Simulation summary

Task: estimate the HSE result for cubic RuSi [#198] (using the FeSi cell parameters) (remark: doubtful: the step to a band edge, which was taken from another method's bands, may not hold here).
Answer: theoretical smallest direct gap 0.507 eV

Task: estimate the r²SCAN result for Li2O [Fm-3m].
Answer: theoretical smallest direct gap 6.409 eV

Task: estimate the HSE06@PBE result for rock-salt SrTe [Fm-3m] (+2.4% biaxial strain in the (111) plane).
Answer: theoretical smallest direct gap 3.159 eV
Experiment gives unstrained SrTe (Fm-3m) a smallest direct gap of 3.6 eV (optical spectroscopy).

Task: estimate the GW (G0W0@PBE) result for rock-salt SrS (ε = +1% along [001], all other strain components zero).
Answer: theoretical smallest direct gap 4.415 eV
Experimentally, unstrained SrS (NaCl structure, Fm-3m) has a smallest direct gap of 4.83 eV (2 K, at X).